- CoNiCuAl<sub>3</sub> [No. 38]: MACE-MPA-0 (machine-learned potential) formation energy per atom -0.34 eV per atom
- Mg3BN3 [P4/mmm], +1% uniaxial strain along [001]: vdW-DF3-opt1 computed smallest direct gap 0.532 eV
- CaYCdAg [No. 216]: MACE-MPA-0 (machine-learned potential) aggregate compressional wave velocity V<sub>P</sub> 3.730 km s⁻¹, shear sound speed (polycrystalline) 2.063 km s⁻¹, Debye temperature from elastic wave velocities 230.8 K
- Sc<sub>2</sub>GeO<sub>5</sub> [No. 36]: r²SCAN (remark: doubtful) m<sub>h</sub>* (harmonic average over directions) 1.772 mₑ
- D022 VAl<sub>3</sub>, +1% isotropic strain within the (110) plane: r²SCAN unit-cell parameter a 3.759 Å, lattice constant c 8.323 Å, mass per unit volume 3.725 g cm⁻³, mean distance to the closest neighbouring atom 2.641 Å, shortest V–neighbor distance in the first coordination shell 2.641 Å, largest V–ligand distance in the first coordination shell 2.804 Å [experiment: unstrained VAl3 (D022, I4/mmm): a = 3.78, c = 8.321 Å]
- Cs<sub>2</sub>NaTa<sub>3</sub>O<sub>9</sub> [No. 164]: GGA-PBEsol bulk modulus B 196 GPa
- BaMgHfSe<sub>4</sub> [No. 125]: HSE computed smallest direct gap 3.587 eV
- BeCd<sub>3</sub>Se<sub>2</sub>Te<sub>2</sub> [No. 42]: r²SCAN+D3(BJ)-ATM formation energy per atom -0.62 eV per atom
- BaMgAg2Al [Imm2]: HSE cell volume per atom 25.7 Å3/atom
- ZnAgGaSe<sub>2</sub>S [No. 1]: PET-OMat-S (machine-learned potential) (remark: without LO-TO splitting) top zone-centre optical mode 344 cm⁻¹
- ZrCuIn [F-43m], on the lattice of ZrAuIn: MACE-MPA-0 (machine-learned potential) lowest zone-centre optic mode frequency (negative when imaginary) 113.6 cm⁻¹
- ordered ZnTe<sub>0.5</sub>Se<sub>0.5</sub> [No. 8], +0.8% isotropic strain within the (001) plane: GGA-PBEsol unit-cell parameter a 15.12 Å, b-axis length 4.170 Å, lattice constant c 10.72 Å, mass per unit volume 4.666 g cm⁻³, mean distance to the closest neighbouring atom 2.482 Å, shortest Se–neighbor distance in the first coordination shell 2.412 Å
- Hf<sub>2</sub>NbCN<sub>2</sub> [No. 44]: PBEsol+DMFT largest long-lived d-shell local moment in the paramagnetic state 0.088 μ_B, largest instantaneous d-electron local moment 1.635 μ_B, mass enhancement m*/m 1.060
- Ta<sub>3</sub>AlC<sub>2</sub> MAX phase, uniaxial strain ε = +1.5% along [0001]: r²SCAN+SOC cell volume per atom 13.3 Å3/atom [experiment: unstrained Ta3AlC2 (P63/mmc): volume 13.18 Å³/atom (293 K, diffraction)]
- Ba<sub>3</sub>MoO<sub>6</sub> [No. 12]: AM05 m<sub>h</sub>* (harmonic average over directions) 1.840 mₑ
- Mn2AlGe [I4mm]: GGA-PBEsol lowest zone-centre optic mode frequency (negative when imaginary) 114.0 cm⁻¹
- CdHg2Zn2Se5 [R3m], +2.4% biaxial strain in the (0001) plane: r²SCAN+D4 computed band-gap energy 0.32 eV
- SnNbS<sub>3</sub>Se [No. 156]: HSE computed band-gap energy 0.00 eV
- RuRh<sub>3</sub>Au<sub>4</sub> [No. 21]: WC D(E) averaged from about 0.4 eV below to about 0.4 eV above E<sub>F</sub> 1.399 states/eV per atom, energy relative to the composition-weighted average of RhAu and RuAu in their I41/amd forms 13.25 meV per atom
- Li<sub>2</sub>O [No. 136], -3.6% isotropic strain within the (110) plane: r²SCAN (remark: without LO-TO splitting) top zone-centre optical mode 778 cm⁻¹ [experiment: unstrained Li2O (antifluorite, Fm-3m): highest zone-centre phonon 520 cm⁻¹ (powder, Raman spectroscopy)]
- Sr4SbCl5 [Immm]: r²SCANh computed smallest direct gap 2.149 eV
- CsBeP [No. 187]: PET-MAD-S 1.6 (machine-learned potential) VRH shear modulus G 34.21 GPa, isotropic Young's modulus in the Voigt–Reuss–Hill (VRH) scheme 81.95 GPa, elastic stiffness constant C<sub>11</sub> 118.2 GPa, elastic stiffness constant C<sub>12</sub> 21.33 GPa, elastic stiffness constant C<sub>13</sub> 10.68 GPa, elastic stiffness constant C<sub>33</sub> 90.26 GPa
- CdZn5S5Se [P3m1]: LDA m<sub>h</sub>* (harmonic average over directions) 0.414 mₑ
- ordered Hg<sub>0.75</sub>Zn<sub>0.25</sub>Se [No. 160]: HSE computed band-gap energy 0.20 eV
- Mg2ZnO3 [Immm], +3.6% shear strain between [010] and [100]: HSE computed smallest direct gap 5.218 eV
- NaRb<sub>2</sub>TlF<sub>6</sub> [No. 148], -1.5% isotropic strain within the (0001) plane: r²SCAN static dielectric constant ε<sub>0</sub> 8.9
- MoCdInF<sub>6</sub> [No. 149]: PET-OMat-S (machine-learned potential) cell volume per atom 19.2 Å3/atom
- CsNaSe [No. 187]: PET-OMAD-S (machine-learned potential) (remark: without LO-TO splitting) top zone-centre optical mode 205 cm⁻¹
- K2ZnTe2 [Ibam]: DD-RSH-CAM computed band-gap energy 3.66 eV [experiment: band gap 3.0 eV (powder, optical)]
- GaB<sub>4</sub>P<sub>4</sub>Sb [No. 82]: AFQMC cohesive energy of the solid 4.639 eV per atom
- LaScS<sub>2</sub> [No. 160]: GGA-PBEsol ab-plane ρ × λ 26.34 10⁻¹⁶ Ω m², c-axis resistivity–mean free path product 47.57 10⁻¹⁶ Ω m², ν<sub>H</sub> 0.259, aggregate compressional wave velocity V<sub>P</sub> 5.748 km s⁻¹, shear sound speed (polycrystalline) 3.279 km s⁻¹, Debye temperature from elastic wave velocities 394.7 K
- Cd<sub>4</sub>ZnS<sub>2</sub>Se<sub>3</sub> [No. 44]: GGA-PBEsol formation energy per atom -0.62 eV per atom